Computed values

According to CHGNet 0.3.0 (machine-learned potential), cubic CsSnBr3 in Pm-3m has a cell volume per atom of 41.5 Å3/atom.
According to DFT-PBEsol, InGa2N3 in Cm (-3% biaxial strain in the (001) plane) has a cell volume per atom of 12.2 Å3/atom.
At the MACE-MPA-0 (machine-learned potential) level, Na3As-type trisodium antimonide shows a cell volume per atom of 29.3 Å3/atom. Experimentally, it has a volume of 29.48 Å³/atom (diffraction).
According to PET-OMat-S (machine-learned potential), Sr3Zr2NbO9 in P-3m1 (+1.5% uniaxial strain along [11-20]) has a cell volume per atom of 14.3 Å3/atom.
According to PET-OMat-S (machine-learned potential), ordered Ta0.5Nb0.5Co2 in P-6m2 (-1.6% biaxial strain in the (0001) plane) has a cell volume per atom of 12.4 Å3/atom.
According to DFT-r2SCAN, Pb6SeS2Te3 in P31m has a cell volume per atom of 39.4 Å3/atom.
At the DFT-PBE level, PtIn2 in Fm-3m shows a cell volume per atom of 22.9 Å3/atom. Experiment gives it a volume of 21.48 Å³/atom (diffraction).
According to DFT-PBEsol, ordered Ge0.75Si0.25O2 in R-3 has a cell volume per atom of 8.4 Å3/atom.